DFT results

SnMoS4 (space group I41md) | r2SCAN | atomic volume 21.6 Å³ per atom
Ga1 O5 Sr1 Ta1 (space group C2/c), -1.5% uniaxial strain along [010] | r2SCAN | atomic volume 13.6 Å³ per atom
Mo6 Pt7 (space group R-3m) | PBEsol | atomic volume 15.5 Å³ per atom
C8H10 (space group Pbca) | LDA | atomic volume 8.1 Å³ per atom; vs lab value: volume 9.77 Å³/atom (150 K, diffraction)
Co1 Ge1 Ir1 V1 (space group P4mm) | TM | atomic volume 13.0 Å³ per atom
Nb3MnFe2 (space group P4/mmm) | PET-OMat-S (machine-learned potential) | atomic volume 14.5 Å³ per atom
Ga3 Ti2 Zn1 (space group Cmmm), -1% uniaxial strain along [100] | HISS | atomic volume 15.0 Å³ per atom
Hf1 Pd1 Sc2 (space group P4/mmm) | MS0 | atomic volume 20.4 Å³ per atom
Nb1 S4 Ta1 (space group P-3m1), -2% biaxial strain in the (0001) plane | rVV10 | atomic volume 19.2 Å³ per atom
Ta3Nb (space group Cmcm) | r2SCAN | atomic volume 18.1 Å³ per atom
In8 Pd1 (space group I4/mmm) | SevenNet-l3i5 (machine-learned potential) (remark: doubtful: it relaxed to a cell whose proportions differ from the given one's by over 8%) | atomic volume 26.3 Å³ per atom
Ge1 Pd1 Ti1 (space group Pnma), -1% biaxial strain in the (100) plane | r2SCAN | atomic volume 15.3 Å³ per atom; vs lab value: unstrained Ge1 Pd1 Ti1 (P-62m): volume 15.52 Å³/atom (293 K, diffraction)
Se4 Ta1 Te2 Ti2 (space group P3m1), -1% biaxial strain in the (0001) plane | rev-vdW-DF2 | atomic volume 23.9 Å³ per atom
strontium zinc oxide (space group R-3m), -1% biaxial strain in the (10-10) plane | PBEsol | atomic volume 18.4 Å³ per atom; vs lab value: unstrained SrZnO2 (Pnma): volume 13.90 Å³/atom (diffraction)
PbZrO3 (space group Pbam), +2% biaxial strain in the (001) plane | r2SCAN | atomic volume 14.8 Å³ per atom; vs lab value: unstrained PbZrO3 (Pbam): volume 14.27 Å³/atom (100 K, diffraction)
Ba1 Ir1 K2 O4 (space group I-4m2), +2% biaxial strain in the (001) plane | PBEsol | atomic volume 17.7 Å³ per atom